At the HSE06+D3(BJ) level, As2Se3 (C2/m) (-1.5% uniaxial strain along [010]) shows a computed Eg of 0.9 eV. As measured, unstrained As2Se3 (amorphous) has an optical gap of 1.8 eV (bulk glass).

At the r2SCAN meta-GGA level, bismuth(III) phosphate (Cmcm, no. 63) shows a cell volume per atom of 13 Å³/atom. As measured, BiPO4 (P21/m) has a volume of 13.44 Å³/atom (diffraction).

At the BEEF-vdW level, AsGaInP (P3m1, no. 156) shows an enthalpy of formation of -0.3 eV/atom.

At the PET-OMAD-S (machine-learned potential) level, CuAlSnSe4 (I-4) (-1% biaxial strain in the (001) plane) shows a cell volume per atom of 24 Å³/atom.

At the SG4 level, Br4Rb2Se (I4/mmm, no. 139) shows a compression modulus of 8 GPa.

At the TASK level, Mg4ZnS5 (R-3m) shows an average electron effective mass of 0.45 m_e.

At the DFT (PBEsol) level, AuIrNiTa (I-4m2, no. 119) shows an enthalpy of formation of -0.3 eV/atom.

At the MACE-MPA-0 (machine-learned potential) level, GaKMg2O4 (I-42m, no. 121) (remark: without LO-TO splitting) shows a top zone-centre optical mode of 597 cm-1.

According to AM05, Nb2Ni (I4/mcm, no. 140) has a cell volume per atom of 15 Å³/atom.

According to HSE06 hybrid DFT, CuHg2InSe4 (I-42m) (on the lattice of CuHg2GaSe4) has a computed smallest direct gap of 0.406 eV.

At the DFT (PBEsol) level, AlFe9Zn2 (P-3m1, no. 164) shows a cell volume per atom of 12 Å³/atom.

According to DFT (PBEsol), HfN2NbZr (R3m, no. 160) has a cell volume per atom of 13 Å³/atom.

According to r2SCAN meta-GGA, BiIn4Sb3 (P-43m, no. 215) (under uniaxial strain of +1.6% in the [001] direction) has a crystal density of 5.921 g/cm^3, a nearest-neighbor distance averaged over all atoms of 2.860 angstrom, a minimum first-shell distance around Bi of 2.903 angstrom, a distance from Bi to its farthest first-shell neighbor of 2.903 angstrom and an average Poisson strain of -0.560 %.

At the r2SCAN meta-GGA level, BGaP2 (P-4m2, no. 115) (under uniaxial strain of -1% in the [001] direction) shows an average Poisson strain of 0.257 %.

At the DFT (PBEsol) level, AgCuIn2Se4 (I-4) shows a cell volume per atom of 26 Å³/atom.

According to r2SCAN meta-GGA, HfAgSn2 (P4/mmm) has an enthalpy of formation of -0.1 eV/atom.